Computed values

delta′-dititanium nitride (I4₁/amd), at 7.5 GPa by DFT-PBE -> V/N 12.3 Å³ per atom [experimental value: Ti2N (I41/amd) at ambient pressure: volume = 12.58 Å³/atom (diffraction)]
Ca1 Fe4 O8 Zn1 (R3m) by DFT-PBE -> V/N 11.3 Å³ per atom
Ta1 W3 (Ama2) by PBE+SOC -> ΔEf 0.05 eV/atom
Li2W2O7 (P-1), -1% biaxial strain in the (001) plane by DFT-PBEsol -> electron band mass 3.32 m_0
Mn1 Rh1 S4 (P2₁/c) by DFT-PBEsol (remark: doubtful) -> electronic density of states near the Fermi level (within about 0.4 eV) 0.174 states/eV per atom
HfTi3O8 (Cmmm), +3% biaxial strain in the (100) plane, other dimensions held by DFT (r2SCAN) -> mean nearest-neighbour distance 1.999 Å, minimum first-shell coordination distance d_min of Ti 1.967 Å, longest Ti bond length in the first coordination shell 2.098 Å
H3 Mn1 Na1 (Pm3̄m), +0.75% equibiaxial strain in (111) by DFT-PBEsol (remark: not the ground state) -> theoretical electronic band gap 0.28 eV
ordered In₀.₂Al₀.₈P (R3m) by DFT-PBEsol -> hole effective mass mh* harmonically averaged over directions 0.361 m_0
ordered In₀.₁₂₅Al₀.₈₇₅N (P3m1) by DFT-PBEsol -> unit-cell parameter a 3.159 Å, lattice parameter c 20.45 Å, density ρ 3.907 g/cm^3, mean nearest-neighbour distance 1.905 Å
Ta2W2Se5Te3 (P3m1), -0.75% biaxial strain in the (0001) plane by PBE+D3(BJ) -> strain component in the direction normal to (0001) 0.501 %
C3 Pb1 Si3 Sn1 (Pmm2) by PET-OMAD-S (machine-learned potential) -> V/N 15.0 Å³ per atom
SrHfO3 (P4/mbm), -0.75% uniaxial strain along [110] by DFT (r2SCAN) -> V/N 13.6 Å³ per atom
Hf1 O6 Sr2 Ta1 (P4/mmm) by DFT-PBEsol -> wavenumber of the lowest-lying optical phonon at the Brillouin zone centre (negative if imaginary) -132.1 cm^-1
ordered WS₁.₅Se₀.₅ (P3̄m1), P3̄m1 ordering, 5% unlike pairs by rVV10 (remark: doubtful: it includes the strain energy of another functional's geometry) -> relative energy taking the P3̄m1 atomic ordering with 20% unlike-species pairs as zero 0.118 meV per atom
ordered InSe₀.₅S₀.₅, two-dimensional structure, +3% equibiaxial in-plane strain by RPBE -> theoretical Eg (direct) 1.476 eV
HfNiSi2 (P4/mmm) by DFT-PBEsol -> density ρ 8.776 g/cm^3, mean nearest-neighbour distance 2.678 Å, unit-cell parameter a 3.873 Å, lattice parameter c 3.700 Å, average of the 12 shortest interatomic distances from the Hf site 2.698 Å